First-principles data

Pt2PdSi (platinum palladium silicide) (space group No. 11) (same cell size and shape as Pt2GeSi) was studied in GGA-PBEsol, where its mean nearest-neighbour distance equals 2.449 angstrom and its average distance from the Pd site to its 8 nearest neighbors equals 2.712 angstrom. Within GGA-PBE, RuCS (space group Pmn21) (-3.6% biaxial strain in the (100) plane) is found to have an a-axis lattice constant of 2.942 angstrom, a b of 5.245 angstrom, a lattice constant c of 4.426 angstrom, a ρ of 7.058 g/cm^3, a mean nearest-neighbour distance of 1.821 angstrom and a smallest first-neighbour distance of sulfur of 1.718 angstrom. Within PBE+D3, As4 B1 Ga3 (space group No. 215) (remark: doubtful) is found to have an effective mass of electrons of 0.04 m_0. Within GGA-PBE, ordered Mg0.5Cd0.25Zn0.25O (space group No. 156) (biaxial ε_∥ = +2.4%, (11-20) plane) is found to have a min. optical phonon freq. at Γ (imag. as negative) of 53.06 1/cm. Within GGA-PBEsol, the Ta-Co-Al compound TaCoAl2 (space group No. 119) is found to have a ρ of 8.656 g/cm^3, a mean nearest-neighbour distance of 2.692 angstrom, an a-axis lattice constant of 3.807 angstrom, a lattice constant c of 7.778 angstrom and an average distance from the Co site to its 12 nearest neighbors of 2.711 angstrom. Within GGA-PBE, LiLa2RuO6 (space group P21/c) (remark: not the ground state) is found to have a magnetic moment of 0.30 μB per atom. KTaO3 (space group Pm-3m) (started as R3c) was studied in DFT-LDA, where its volume equals 12.3 Å³/atom. Experimentally, it has a volume of 12.69 Å³/atom (298 K, diffraction). WSi2C3 (space group P3m1) was studied in rev-vdW-DF2 (remark: doubtful: the average over energy may be far from the value at the Fermi level itself, and can even change the other way), where its DOS within ~0.4 eV of E_F equals 0.301 states/eV per atom. MgZn2O3 (magnesium zinc oxide) (space group No. 156) (biaxial ε_∥ = -2.4%, (0001) plane) was studied in rigid-ion Morse (force field), where its volume equals 11.6 Å³/atom. Within HSE06@PBE, MgO (space group Fm-3m) (+4.5% biaxial strain in the (111) plane) is found to have a calculated minimum direct energy gap of 5.481 eV. Experimentally, unstrained MgO (rock-salt, Fm-3m) has a band gap of 7.8 eV (approximate). Within PET-OMat-S (machine-learned potential), ordered HgSe0.5Te0.5 (space group No. 156) is found to have a volume of 33.9 Å³/atom. C15 ZrFe2 (space group Fd-3m) (-1.5% uniaxial strain along [110]) was studied in EAM (force field), where its volume equals 13.6 Å³/atom. As measured, unstrained ZrFe2 (Fd-3m) has a volume of 14.83 Å³/atom (diffraction). Within GGA-PBE, ordered Zr0.25Ti0.75Si0.75Ge0.25 (space group No. 6) is found to have a formation energy of -0.74 eV per atom. Within GGA-PBE, the Li-Ti-Zr compound LiTiZr2 (space group No. 25) (under 6 GPa pressure) is found to have a DOS within ~0.2 eV of E_F of 1.267 states/eV per atom and an average Fermi velocity of 2.433 10⁵ m/s. 24R-carborundum (under 6 GPa pressure) was studied in DFT-LDA, where its a-axis lattice constant equals 3.042 angstrom, its lattice constant c equals 59.68 angstrom, its ρ equals 3.341 g/cm^3, its mean nearest-neighbour distance equals 1.863 angstrom, its smallest first-neighbour distance of carbon equals 1.862 angstrom and its longest C bond length in the first coordination shell equals 1.870 angstrom. In experiments on SiC (27R, R3m) at ambient pressure, a = 3.08, c = 68 Å. In experiments on SiC (phase not stated) at ambient pressure, the density is 3200 kg/m³ (filament). ZrWN (zirconium tungsten nitride) (space group No. 156) was studied in SCAN, where its DOS within ~0.2 eV of E_F equals 0.306 states/eV per atom and its average Fermi velocity equals 6.408 10⁵ m/s.